ullmannite-type IrSbSe, (001) facet, thickness t = 12.4 Å by HSE12 -> theoretical smallest direct gap 1.203 eV
CuGa2AsSe2 (Cmc21) by HSE06 -> theoretical smallest direct gap 0.882 eV
Al2SiSe (I-42d), (110) facet, thickness t = 4.0 Å by HSE06 -> theoretical smallest direct gap 2.067 eV
cubic K2GeF6, (110) facet, thickness t = 8.7 Å by HISS -> theoretical smallest direct gap 9.641 eV
BAs, film with its surfaces parallel to the (110) planes, ≈12 Å thick, As → N substitution at the outermost As sites by HSE06 -> theoretical smallest direct gap 0.586 eV
Li2HfBr6 (P-31m) by HSEsol -> theoretical smallest direct gap 4.487 eV
IrSF (P3m1) by HISS -> theoretical smallest direct gap 3.778 eV
MgZnO2 (P4/nmm), (100) surface, 4.5 Å film by HISS -> theoretical smallest direct gap 2.164 eV; vs experimental value: MgZnO2 (alloy, P63mc): band gap 4.5 eV (film)